Simulation summary

ordered PbS0.25Se0.75 (space group Pmmm), S(Se) (q = 0) (site 1 of 2), 32 atoms per supercell
functional: PBE0@PBE
calculated max. energy gap near E_F: 1.147 eV
calculated HOMO-LUMO gap: 1.147 eV

MoWS3Se (space group P3m1), W(Mo) (q = 0) (next to 6 S), 36 atoms per supercell
functional: GFN1-xTB (tight binding)
remark: doubtful: it relaxed to a cell whose proportions differ from the given one's by over 8%
calculated max. energy gap near E_F: 0.641 eV
calculated HOMO-LUMO gap: 0.641 eV

YAl3N4 (space group C2/m), Ga(Al) (6-fold site), on 1 of 12 sublattice sites
functional: HSE06@PBE
calculated max. energy gap near E_F: 3.159 eV
calculated HOMO-LUMO gap: 3.159 eV

perovskite BaZrS3
functional: HSE06@PBE
calculated max. energy gap near E_F: 1.704 eV
calculated HOMO-LUMO gap: 1.704 eV
expt.: band gap 1.85 eV (distorted perovskite, ceramic, optical measurement)

Ta3SbO10 (space group Pm), V(O) (q = 0) (site 8 of 10), 28 atoms per supercell
functional: PBEsol
calculated max. energy gap near E_F: 2.303 eV
calculated HOMO-LUMO gap: 2.303 eV

α-quartz SiO2 (space group P3_121), Li(i) (q = 0), 27 atoms per supercell
functional: PBE+D3
calculated max. energy gap near E_F: 5.540 eV
calculated HOMO-LUMO gap: 0.000 eV
expt.: undoped SiO2 (quartz, P3121): band gap 9.0 eV (approximate)

CdHgZn2S4 (space group Cm), +1% biaxial strain in the (10-10) plane
functional: HSE06@PBE
calculated max. energy gap near E_F: 1.705 eV
calculated HOMO-LUMO gap: 1.705 eV

2H-SiC (space group P63mc)
functional: HSE06+D3(BJ)-ATM
calculated max. energy gap near E_F: 3.221 eV
calculated HOMO-LUMO gap: 3.221 eV
expt.: band gap 3.2 eV (2H)

Pb6SiO8 (space group P6_3mc), Cu(i) (q = 0), 30 atoms per supercell
functional: optB88-vdW
calculated max. energy gap near E_F: 1.010 eV
calculated HOMO-LUMO gap: 0.000 eV

GaAl3B2N6 (space group Cm)
functional: HSE06@PBE
calculated max. energy gap near E_F: 5.408 eV
calculated HOMO-LUMO gap: 5.408 eV

marcasite FeS2
functional: HSE06
calculated max. energy gap near E_F: 2.436 eV
calculated HOMO-LUMO gap: 2.436 eV

InGaPAs (space group Cm), Se(As) (site 3 of 3), Se doping level: 16.7%
functional: r2SCAN+D3(BJ)
calculated max. energy gap near E_F: 0.761 eV
calculated HOMO-LUMO gap: 0.000 eV

ordered Sc0.5Ga0.5N (space group R-3m)
functional: PBE0
calculated max. energy gap near E_F: 3.419 eV
calculated HOMO-LUMO gap: 3.419 eV

InGa3Se3S (space group P3m1), Sn(In), at a (0001) biaxial strain of +2% (ordered structure's axes), site fraction 1/4
functional: PBE+D3
calculated max. energy gap near E_F: 0.308 eV
calculated HOMO-LUMO gap: 0.000 eV

GaAs (space group P3m1), O(i) (q = 0), 36 atoms per supercell
functional: PBEsol
calculated max. energy gap near E_F: 0.484 eV
calculated HOMO-LUMO gap: 0.484 eV
expt.: undoped GaAs (zincblende, F-43m): band gap 1.42 eV (298 K)

Sc2InN3 (space group P-3m1), Cd(Sc) (site 1 of 2), on 1 of 12 sublattice sites
functional: PBEsol
calculated max. energy gap near E_F: 0.781 eV
calculated HOMO-LUMO gap: 0.000 eV